PBEsol run on B1 BaO finished: electron effective mass = 0.49 m_e [expt.: BaO (phase not stated): electron mass 0.59 m_e (600 K, Hall mobility)]
PBE run on V2Sn2S7Se [Cm], spins ferromagnetic finished: magnetic moment = 0.15 μB/atom
WC run on CuRhAl [Pmmm], lattice parameters set to RuRhAl values finished: density of states within about 0.2 eV of the Fermi level = 0.458 states/eV per atom, mean Fermi velocity = 6.204 10⁵ m/s
MACE-MPA-0+D3(BJ) (machine-learned potential) run on SnSi₃O₈ [Immm] finished: volume = 9.1 Å³/atom
LDA run on BaSnO₂ [P4mm], -1.5% equibiaxial strain in (001) (remark: doubtful: it relaxed to a cell whose proportions differ from the given one's by over 8%) finished: energy relative to the unstrained cell = 2.787 meV/atom, mean in-plane stress, positive in tension = -1.703 GPa
PBE run on Ba₂SrZr₂SnO₉ [P3m1], at p = 8 GPa finished: volume = 14.1 Å³/atom
PET-OMAD-S (machine-learned potential) run on In3NPAs [P3m1] finished: volume = 22.8 Å³/atom
PET-OMat-S (machine-learned potential) run on AuAg₂Sn [P3m1] finished: formation energy = 0.03 eV/atom
PBE+rVV10L run on CdZnTe₂ [R3m], +1% equibiaxial strain in (0001) finished: calculated band gap = 0.58 eV
PBEsol run on GeSiO₄ [Ima2] (remark: doubtful) finished: formation energy = -2.24 eV/atom
PW91 run on dhcp Pd, initial structure: P63/mmc finished: bulk modulus = 175 GPa [expt.: Pd (phase not stated): bulk modulus 191.6 GPa (single crystal, 220 K, from cubic single-crystal elastic constants)]
PBE run on beta-Ag₂Te, +1.5% equibiaxial strain in (001) finished: energy relative to the unstrained cell = 2.184 meV/atom, mean in-plane stress, positive in tension = 0.997 GPa
PBE+D3 run on In₃GaP₂As₂ [Pm] (remark: doubtful: it includes the strain energy of another functional's geometry) finished: formation energy = -0.26 eV/atom
r2SCAN run on In₃AlGa₂S₃Se₃ [Cm] finished: hole mass (harmonic mean over directions) = 0.396 m_e
PBEsol run on BaZrO₃ [I4/mcm], ε_[001] = -0.5%, uniaxial finished: lattice constant a = 5.918 Å, lattice constant c = 8.339 Å, density = 6.289 g/cm³, mean distance to the nearest neighbour = 2.245 Å, shortest distance from Ba to its first shell of neighbours = 2.863 Å, mean transverse strain = 0.125 % [expt.: unstrained BaZrO3 (cubic, Pm-3m): density 6.26 g/cm³ (theoretical density)]
SevenNet-0 (machine-learned potential) run on SnGe3Si2N8 [Pm], -1.6% uniaxial strain along [010] finished: energy relative to the unstrained cell = 3.244 meV/atom, uniaxial stress, positive in tension = -5.140 GPa
PBEsol run on Y₂ScGaN₄ [P2/m] finished: transverse speed of sound in a polycrystal = 4.131 km/s, elastic Debye temperature = 591.1 K
PBEsol run on SnGeSi₂O₈ [P3m1] (remark: doubtful) finished: hole mass (harmonic mean over directions) = 2.405 m_e
GFN1-xTB (tight binding) run on CoNi₃Si₈ [Cmmm], ε_[001] = -1.5%, uniaxial finished: volume = 14.5 Å³/atom
HSE03 run on MgZnBr₄, two-dimensional (2D) nanosheet finished: ionization potential = 7.82 eV
PET-MAD-S 1.6 (machine-learned potential) run on Ga₂PSb [P4̄m2], +1.5% equibiaxial strain in (001) finished: energy relative to the unstrained cell = 3.337 meV/atom, mean in-plane stress, positive in tension = 1.439 GPa
PBE run on MoSe₂, two-dimensional (2D) nanosheet, lattice parameters set to MoS₂ values finished: ionization potential = 5.14 eV
PET-OMat-S (machine-learned potential) run on SiSn [R3̄m] finished: bulk modulus = 48 GPa
PBEsol run on SrZrO₃ [P6₃/mmc] finished: volume = 14.6 Å³/atom [expt.: SrZrO3 (Pnma): volume 13.79 Å³/atom (diffraction)]